{"formula": "β-Sn(001) slab", "sg": "I41/amd", "case": "6.3 Å thick", "xc": "r²SCAN", "average nearest-neighbor distance [angstrom]": 2.938, "z_max − z_min of the slab's atomic positions [angstrom]": 3.792, "minimum distance between any two atoms [angstrom]": 2.938}
{"formula": "FeCo2(0001) slab", "sg": "P-3m1", "case": "18.5 Å thick", "xc": "PBEsol", "electron work function [eV]": 4.83}
{"formula": "α-PbO2-type SnO2(100) slab", "sg": "Pbcn", "case": "9.5 Å thick", "xc": "r²SCAN", "surface formation energy [J/m^2]": 1.94}
{"formula": "Ca2SiCO6", "sg": "R32", "xc": "PBEsol+D3", "effective mass of electrons [m_0]": 0.75}
{"formula": "TiPdSi2(010) slab", "sg": "Pmn21", "case": "17.2 Å thick", "xc": "PBE", "remark": "doubtful: it includes the strain energy of another functional's geometry", "surface formation energy [J/m^2]": 0.83}
{"formula": "GeSiO4", "sg": "Pmn21", "xc": "PET-OMAD-S (machine-learned potential)", "volume per atom [Å³/atom]": 8.6}
{"formula": "bcc W(111) slab", "case": "4.6 Å thick", "xc": "PBE", "average nearest-neighbor distance [angstrom]": 2.505, "z_max − z_min of the slab's atomic positions [angstrom]": 3.159, "minimum distance between any two atoms [angstrom]": 2.446}
{"formula": "hexagonal close-packed Ni(10-10) slab", "case": "4.3 Å thick", "xc": "PBE", "electron work function [eV]": 4.99, "experimental value": "Ni (Fm-3m): work function = 5.04 eV"}
{"formula": "GaAlAsSb", "sg": "P3m1", "xc": "MACE-MPA-0 (machine-learned potential)", "volume per atom [Å³/atom]": 26.6}
{"formula": "TaNbC", "sg": "P3m1", "case": "neutral Ta-on-Nb antisite, 27-atom cell, from the pure elements", "xc": "PW91", "remark": "doubtful: it includes the strain energy of another functional's geometry", "defect formation energy [eV]": -0.18}
{"formula": "Heusler Co2FeGe", "sg": "Fm-3m", "xc": "PBEsol", "magnetic moment per atom [μB/atom]": 1.34, "experimental value": "saturation moment per atom = 1.42 μB (polycrystal, saturation magnetisation at 5 K)"}
{"formula": "Co3Ni2Si10", "sg": "C2/m", "xc": "r²SCAN", "minimum distance between any two atoms [angstrom]": 2.272}